Simulation summary

HSE06 run on CsNaMgO2 (space group C2/c) finished: computed Eg^dir = 4.74 eV
r2SCAN+U run on Ba2PrMoO6 (space group C2/m) (remark: 4f levels left out) finished: computed Eg^dir = 1.00 eV
HSE06 run on Na2HgSnSe4 (space group I-4) finished: computed Eg^dir = 1.98 eV, crystal density = 4.53 g/cc, energy relative to competing phases = -4 meV/atom
HSE06 run on NaLiLa2S4 (space group R-3m) finished: computed Eg^dir = 3.53 eV
r2SCAN run on Lu3Mg2CrS8 (space group R-3m) finished: computed Eg^dir = 2.01 eV
HSE06 run on BeNiO3 (space group R3m) finished: computed Eg^dir = 2.00 eV
r2SCAN+rVV10 run on Mn5Fe2Se8 (space group I-4m2) finished: computed Eg^dir = 0.70 eV
HSE06 run on NaPbSb (space group P63mc) finished: computed Eg^dir = 1.03 eV
r2SCAN run on Lu3Zn2Ga3WO14 (space group P321) finished: computed Eg^dir = 1.68 eV, bandgap calculated with spin–orbit coupling (SOC) = 1.65 eV
r2SCAN+U run on Ba2YMoO6 (space group I4/mmm) finished: computed Eg^dir = 0.84 eV
HSE06 run on Ho2S3 (space group P6322) (remark: 4f levels left out) finished: computed Eg^dir = 2.17 eV; vs experimental value: Ho2S3 (monoclinic, P21/m): band gap = 2.58 eV
PBE run on cubic double perovskite Ba2CaMoO6 finished: computed Eg^dir = 2.17 eV
HSE06 run on TlCu2NbS4 (space group Pbcm) finished: computed Eg^dir = 2.37 eV, bandgap calculated with spin–orbit coupling (SOC) = 2.27 eV
r2SCAN run on AgAsF6 (space group R-3m) finished: computed Eg^dir = 3.21 eV
HSEsol run on tetragonal BaCu2S2 finished: computed Eg^dir = 1.31 eV, crystal density = 5.87 g/cc; vs experimental value: BaCu2S2 (α, Pnma): band gap = 2.3 eV
HSE06 run on LaBiO2Te (space group I4mm) finished: computed Eg^dir = 1.87 eV
r2SCAN+rVV10 run on CuPd2Br2Cl4 (space group P-1) finished: computed Eg^dir = 0.41 eV
HSE06 run on TlSrI3 (space group Pnma) finished: computed Eg^dir = 4.06 eV
r2SCAN run on CsSc2F7 (space group P4/mmm) finished: computed Eg^dir = 6.93 eV
HSE06 run on Ba4Pt2Sn (space group I-42d) finished: computed Eg^dir = 0.49 eV
r2SCAN+rVV10 run on Cs2TlBiSb2 (space group Pmn21) finished: computed Eg^dir = 0.97 eV
HSE06 run on Cs2HgGe4 (space group Pmmn) finished: computed Eg^dir = 1.51 eV
HSE06 run on Cs2AgAlF6 (space group R-3m) finished: computed Eg^dir = 5.51 eV
HSE06 run on CsMgSb (space group P213) finished: computed Eg^dir = 1.76 eV
HSE06 run on Cs3As2Br3F6 (space group P321) finished: computed Eg^dir = 4.16 eV
r2SCAN+U run on Na2CdO2 (space group C2/c) finished: computed Eg^dir = 1.45 eV
HSE06 run on monoclinic Cu2SiS3 (space group Cc) finished: computed Eg^dir = 2.52 eV, crystal density = 3.90 g/cc, energy relative to competing phases = -32 meV/atom; vs experimental value: band gap = 2.56 eV (powder), density = 3.63 g/cm³ (low-temperature)
HSE06+D3 run on CaGeOTeS (space group P212121) finished: computed Eg^dir = 2.92 eV, crystal density = 4.38 g/cc, energy relative to competing phases = 110 meV/atom
HSE06 run on LiTaO2F2 (space group P4/nmm) finished: computed Eg^dir = 4.59 eV
HSE06 run on Cs2MgBr4 (space group Pnma) finished: computed Eg^dir = 5.48 eV
HSE06 run on LiCaYF6 (space group P3) finished: computed Eg^dir = 10.42 eV
r2SCAN run on LiPd2GaO6 (space group P-31m) finished: computed Eg^dir = 2.18 eV